formula & symmetry & case & method & remark & result & experimental value \\
\hline
monoclinic NbWSe₃S & #8 & - & PBE+D3(BJ) & - & mean distance from S to its 3 nearest neighbours 2.434 Å; mean distance from Se to its 3 nearest neighbours 2.562 Å & - \\
orthorhombic iron diantimonide & #58 & - & DFT (PBEsol) & - & energy of formation -0.10 eV per atom & formation enthalpy -15.1 kJ/mol (298 K) \\
beta-cobalt metal & - & - & MEAM (force field) & - & shear modulus (Hill average) 88.49 GPa; Young's modulus (Hill average) 230.6 GPa; elastic constant C11 279.9 GPa; elastic constant C12 152.3 GPa; elastic constant C44 110.2 GPa; Poisson's ratio (Hill average) 0.303 & Young's modulus 199.7 GPa (β (fcc), 298 K), C11 225 GPa (298 K), C12 160 GPa (298 K), C44 92 GPa (298 K), Poisson's ratio 0.337 (β (fcc), 298 K); Co (hcp, P63/mmc): shear modulus 75.8 GPa \\
cubic Sc₃TiN₄ (scandium titanium nitride) & #221 & - & DFT (PBEsol) & - & volume 10.6 Å³ per atom & - \\
tetragonal ThGeTe & #139 & - & DFT (PBEsol) & doubtful & density of states within about 0.2 eV of the Fermi level 0.161 states/eV per atom & - \\
rock-salt lead sulphide (001) & - & 8.8 Å film & DFT (PBEsol) & - & ionization potential 4.43 eV & PbS (Fm-3m): ionisation energy 5 eV (photoemission threshold) \\
orthorhombic CoNiSi₄ (cobalt nickel silicide) & #59 & - & DFT (PBEsol) & - & density of states within about 0.4 eV of the Fermi level 0.191 states/eV per atom & - \\
In2GaAlAs4 & Cm & - & PET-OMAD-S (machine-learned potential) & - & volume 25.5 Å³ per atom & - \\
monoclinic MgHg₂Zn₃S₆ (magnesium mercury zinc sulfide) & #8 & Ga-on-Zn substitution (Ga_Zn) (site 3 of 3), 1 in 6 & DFT (PBEsol) & doubtful: it includes the strain energy of another functional's geometry & substitution energy 1.13 eV & - \\
orthorhombic Y₂Sc₃AlIn₂N₈ & #25 & - & DFT (PBEsol) & doubtful: it includes the strain energy of another functional's geometry & energy of mixing from Y2Sc3In3N8 and Y2Sc3Al3N8 in the Pmm2 structure 3.637 meV/atom & - \\
vacancy-ordered double perovskite cesium hexachlorotungstate(IV) & - & (110) surface, 3.6 Å film & DFT (r2SCAN) & - & mean distance to the nearest neighbour 2.622 Å; distance between the film's outermost nuclei 3.379 Å; shortest distance between two atoms 2.382 Å & - \\
Sc2TaNbO8 & Immm & (001) surface, 10.3 Å film & DFT (r2SCAN) & - & surface energy 0.65 J/m² & - \\
monoclinic InGa₅P₃Sb₂As & #6 & - & DFT (PBEsol) & - & energy of mixing from InGa5P3As3 and InGa5P3Sb3 in the Pm structure 3.266 meV/atom & - \\
tetragonal Al-Ag-Au compound Al₆AgAu & #123 & - & DFT (PBE) & - & density 5.777 g/cm³; mean distance to the nearest neighbour 2.872 Å; mean distance from Ag to its 12 nearest neighbours 2.873 Å; mean distance from Au to its 12 nearest neighbours 2.873 Å & - \\
monoclinic BaThTe₄ (barium thorium telluride) & #12 & (110) surface, 5.7 Å film & r²SCAN+D4 & - & ionization potential 5.36 eV & - \\
hexagonal BeTiB (beryllium titanium boride) & #187 & - & DFT (PBEsol) & - & density of states within about 0.2 eV of the Fermi level 0.401 states/eV per atom; mean Fermi velocity 4.803 10⁵ m/s & - \\
cubic ZrPtSi (zirconium platinum silicide) & #216 & - & DFT (PBEsol) & - & calculated widest gap near the Fermi level 1.358 eV; calculated gap between filled and empty levels 1.358 eV & - \\
orthorhombic ordered Zr₀.₅Ti₀.₅Si & #31 & - & DFT (PBEsol) & - & density of states within about 0.2 eV of the Fermi level 0.295 states/eV per atom & - \\
orthorhombic K₃TaNb₂O₉ (potassium tantalum niobium oxide) & #38 & neutral O-site vacancy (V_O) (site 4 of 5), 30-atom cell, from the pure elements & SCAN & doubtful: it includes the strain energy of another functional's geometry & defect formation energy 6.06 eV & - \\
GaAlAsSb & R3m & (11-20) surface, 8.4 Å film & HSE06@PBE & - & calculated smallest direct gap 1.629 eV & - \\
In2GaAlP4 & R3m & neutral Al-on-In antisite (site 2 of 2), 32-atom cell, from the pure elements & DFT (PBEsol) & - & defect formation energy -0.82 eV & - \\
hexagonal ordered InSe₀.₅S₀.₅ & #187 & - & PBE+D3(BJ) & - & lattice constant a 3.956 Å; lattice constant c 16.48 Å & - \\
tetragonal ordered Hf₀.₅Ti₀.₅N (110) & #123 & 8.8 Å film & DFT (LDA) & - & density of states within about 0.2 eV of the Fermi level 0.490 states/eV per atom & - \\
trigonal In₂Ga₃AlN₆ (indium gallium aluminum nitride) & #156 & O-on-N substitution (O_N) (site 2 of 6), 1 in 18 & DFT (PBE) & doubtful & substitution energy -1.82 eV & - \\
Heusler FeCo2In & Fm-3m & - & DFT (PBEsol) & - & energy of formation 0.05 eV per atom & - \\
hexagonal ZrMoN₂ (zirconium molybdenum nitride) & #187 & neutral H interstitial (Hᵢ), 32-atom cell & DFT (r2SCAN) & - & density of states within about 0.4 eV of the Fermi level 0.395 states/eV per atom & - \\
Mg3CdO4 & Pm-3m & - & DFT (PBE) & - & density 4.725 g/cm³; mean distance to the nearest neighbour 2.221 Å; lattice constant a 4.442 Å; mean distance from Cd to its 6 nearest neighbours 2.221 Å; mean distance from Mg to its 6 nearest neighbours 2.221 Å & - \\
rock-salt strontia (110) & - & 5.4 Å film & DFT (PBEsol) & - & surface energy 1.42 J/m² & - \\
monoclinic W-Mo compound WMo₂ (010) & #12 & 6.6 Å film & DFT (r2SCAN) & - & work function 4.79 eV & - \\
rhombohedral ordered InP₀.₅As₀.₅ & #160 & - & r²SCANh & - & calculated widest gap near the Fermi level 0.833 eV; calculated gap between filled and empty levels 0.833 eV & - \\
orthorhombic HgGeSe₂ (100) & #31 & 3.9 Å film & DFT (PBEsol) & - & mean distance to the nearest neighbour 2.484 Å; distance between the film's outermost nuclei 3.179 Å; shortest distance between two atoms 2.382 Å & - \\
hexagonal HfSTe & #186 & 2D sheet, 1 layer & PBE+D3(BJ) & doubtful: the gap is so narrow that the bands may be crossed or inverted & calculated smallest direct gap 0.610 eV & - \\